{"formula": "fluorite-type nickel disilicide", "case": "under uniaxial strain of +2% in the [110] direction", "experiment": "unstrained NiSi2 (Fm-3m): volume 13.17 Å³/atom (diffraction)", "xc": "MACE-MPA-0 (machine-learned potential)", "volume [Å³/atom]": 13.6}
{"formula": "GaAsO3", "sg": "No. 160", "xc": "TM", "remark": "doubtful: the cell isn't fully relaxed", "formation energy from the elements [eV/atom]": -1.55}